First-principles data

1. PtPdS4 (P21/c, #14): rev-vdW-DF2 enthalpy of formation -0.39 eV/atom
2. IrNiSi2 (Pmm2): PBEsol density of states N(E) averaged over approximately EF ± 0.4 eV 0.312 states/eV per atom
3. PbSnSbF (Amm2, #38): PET-MAD-S 1.6 (machine-learned potential) (remark: doubtful: it includes the strain energy of another functional's geometry) enthalpy of formation -0.60 eV/atom
4. tin(II) bromide (Pnma, #62), (001) biaxial strain, ε = -1.2%: rev-vdW-DF2 volume 30.7 Å^3/atom
5. Ni5Ge3 (C2/c, #15), uniaxial strain ε = +2% along [001]: TPSS volume 12.2 Å^3/atom
6. CsCl-type GdCd (Pm-3m), on the lattice of CaCd: PBE (remark: doubtful) density of states N(E) averaged over approximately EF ± 0.2 eV 1.163 states/eV per atom, spin polarization P close to the Fermi level 4.18 %
7. Si2GeO6 (C2, #5), (001) biaxial strain, ε = +2.4%: rigid-ion Morse (force field) volume 14.4 Å^3/atom
8. In2GaPAs2 (Immm), at 2 GPa: PBEsol volume 20.1 Å^3/atom
9. bismuth telluride (R-3m, #166): GFN1-xTB (tight binding) bulk elastic modulus 68 GPa; vs lab value: bulk modulus 28.1 GPa (powder, equation-of-state fit below 3.2 GPa)
10. rutile tin dioxide, (001) biaxial strain, ε = +1.2%: PW91 computed E_gap 0.86 eV; vs lab value: unstrained SnO2 (P42/mnm): band gap 3.6 eV (300 K, optical)
11. MnCoPtNi (Pmmm, #47), (001) biaxial strain, ε = +4.5%: PBE unit-cell edge length a 3.847 angstrom, unit-cell parameter b 3.861 angstrom, lattice parameter c 3.567 angstrom, volumetric mass density 11.52 g/cm3, mean distance to the closest neighbouring atom 2.623 angstrom, shortest bond length from Ni to its first coordination sphere 2.623 angstrom
12. Ir3Ni3Cd8 (C2/m), +0.8% biaxial strain in the (010) plane: PBE volume 17.9 Å^3/atom
13. GeScInSe4 (I-4m2, #119): PBEsol volumetric mass density 5.553 g/cm3, mean distance to the closest neighbouring atom 2.694 angstrom, unit-cell edge length a 5.474 angstrom, lattice parameter c 10.94 angstrom, average nearest-neighbor distance at the 6-coordinate Sc site 2.720 angstrom
14. PZT 50/50 (I4mm, #107): LAK energy per atom referenced to the P4/mmm structure -45.16 meV/atom
15. LuGdO3 (P3m1, #156): MACE-MPA-0 (machine-learned potential) (remark: without LO-TO splitting) highest Γ-point phonon frequency 491 cm^-1
16. InGe2NbO6 (P4/mmm, #123): SevenNet-0 (machine-learned potential) (remark: without LO-TO splitting) highest Γ-point phonon frequency 779 cm^-1